As measured, AuCd3 (P63cm) has a volume of 20.38 Å³/atom (diffraction). Within PBE, AuCd3 (Pm-3m, No. 221) is found to have a volume of 20.4 Å3/atom.